Calculated properties

compound	symmetry	system	functional	calculated Eg [eV]	lab value
GaNb5	Cmmm, No. 65	-	r2SCAN meta-GGA	0.00	-
Sn7MoO16	P-1	-	r2SCANh	1.10	-
thorium oxide selenide	P4/nmm, No. 129	-	HSE06 hybrid DFT	1.55	band gap 1.65 eV (single crystal, single-crystal optical absorption)
AgCuSiTe4Zn	I-4, No. 82	-	HSE06 hybrid DFT	0.99	-
Cs8Mg3Hg(SeO4)8·24H2O	P-1	-	r2SCAN meta-GGA	4.23	-
Ag2GePbS4	Ama2, No. 40	-	an optimally tuned hybrid with spin-orbit coupling	1.98	band gap 1.68 eV (orthorhombic)
CdSe3Zn2	Cc, No. 9	-	HSE06+D3	2.13	-
BaO9TeW2	Pnma, No. 62	-	HSE06 hybrid DFT	4.26	-
Ba4O3H2	Cmce	-	HSE06 hybrid DFT	3.91	-
Mg4Se3Te	Pmn21, No. 31	-	HSE06 hybrid DFT	3.49	-
Sn4S5	I4/m	-	HSE06+D3	0.00	-
Ge3LiP3	Pbam, No. 55	-	HSE06 hybrid DFT	1.42	-
NaSnF5	C2/c	-	r2SCAN meta-GGA	5.48	-
AlGaO4Zn	Imma, No. 74	-	evGW0	6.31	-
Al2Te6Zn3	R3, No. 146	-	HSE06 hybrid DFT	2.52	-
Ni2O8SrV2	I41cd, No. 110	-	r2SCAN+U	3.22	-
thorium titanate	C2/m, No. 12	-	HSE06 hybrid DFT	4.68	-
Sr3Ga3Ge2NbO14	P321	-	DD-RSH-CAM with spin-orbit coupling	6.95	-
GaIr7O48Sr24	P-1, No. 2	-	HSE06 hybrid DFT	0.00	-
AsBrCdHg	Pmma, No. 51	-	HSE06 hybrid DFT	2.01	-
Lu3O7Ta	C2221, No. 20	start: r²SCAN	GW (G₀W₀@r2SCAN)	5.70	-
C2H2N6	P21/c	-	an optimally tuned hybrid	6.51	-
GeHf	Fm-3m, No. 225	-	r2SCAN meta-GGA	0.00	GeHf (Pnma): band gap 0 eV (metallic, no gap)
Cs10SbAsS8Cl4	Imm2	-	HSEsol	3.44	-